AuAlS2 (Pccm, no. 49) / r2SCAN+D4 / orientationally averaged effective hole mass (harmonic average): 0.315 m_0 / ΔE (vs. R-3m phase): 58.64 meV per atom
KGaSn (P6_3/mmc, no. 194) / DFT-LDA (remark: doubtful: the smearing may have much effect on the result; without LO-TO splitting) / highest phonon wavenumber at q = 0 (without LO–TO splitting): 222 cm-1
NaNCO (R3m) / PBE0 / cell volume per atom: 14.5 Å³/atom [observed: volume 13.93 Å³/atom (diffraction)]
tetragonal SiS2 (I-42d) / SCAN+rVV10 / cell volume per atom: 21.6 Å³/atom [observed: volume 21.34 Å³/atom (diffraction)]